Simulation summary

Crystal & Space group & System & observed & Method & Remark & Result \\
\hline
rhombohedral ZrTa₄C₅ & No. 166 & (0001) in-plane biaxial strain of -1.5% & - & DFT-PBEsol & - & cell volume per atom 11.0 Å3/atom \\
SnGeO4 & Pnc2 & - & - & DFT (r2SCAN) & doubtful & hole effective mass (harmonic mean over directions) 2.118 mₑ \\
B2 KCl & Pm-3m & on the lattice of TlCl & - & DFT (r2SCAN) & - & nearest-neighbor distance averaged over all atoms 3.321 angstrom; mean distance between the potassium site and the 8 closest atoms 3.321 angstrom \\
HfTi2NbN4 & Pmm2 & at 3 GPa & - & r2SCAN+rVV10 & - & near-Fermi-level density of states (DOS, window half-width ≈ 0.2 eV) 0.381 states/eV per atom \\
SnReSe2Te2 & Pm & at 1.5 GPa & - & rev-vdW-DF2 & - & near-Fermi-level density of states (DOS, window half-width ≈ 0.2 eV) 0.450 states/eV per atom \\
KZn2BO3Cl2 & R32 & +0.8% biaxial strain in the (0001) plane & - & DFT-PBEsol & - & energy relative to the unstrained structure 0.706 meV/atom \\
tungstenite (tungsten(IV) sulfide) & No. 194 & - & WS2 (P63/mmc): Young's modulus 302.4 GPa (monolayer) & GFN1-xTB (tight binding) & doubtful: it relaxed to a cell whose proportions differ from the given one's by over 8% & VRH shear modulus G 36.79 GPa; Young's modulus E in the Hill approximation 92.44 GPa; second-order elastic constant C11 204.6 GPa; second-order elastic constant C12 40.09 GPa; second-order elastic constant C13 15.21 GPa \\
CuInAsCl & I212121 & +2.4% biaxial strain in the (001) plane & - & DFT-PBEsol & - & cell volume per atom 24.3 Å3/atom \\
rhombohedral boron monophosphide & No. 160 & - & BP (zinc blende, F-43m): bulk modulus 174 GPa (powder, 300 K, XRD in diamond anvil cell) & rev-vdW-DF2 & - & incompressibility 69 GPa \\
orthorhombic Fe₃PtPd₄Ni₄ & No. 25 & - & - & MACE-MPA-0 (machine-learned potential) & - & heat of formation -0.09 eV per atom \\
Cs2LiGaCl6 & Fm-3m & - & - & hybrid DFT (HSE06) & - & theoretical lowest direct band-gap energy E_dir 4.028 eV \\
rhombohedral Zn₂SnGeO₆ & No. 146 & (0001) in-plane biaxial strain of +2.4% & - & GLLB-SC & - & theoretical energy band gap 3.70 eV \\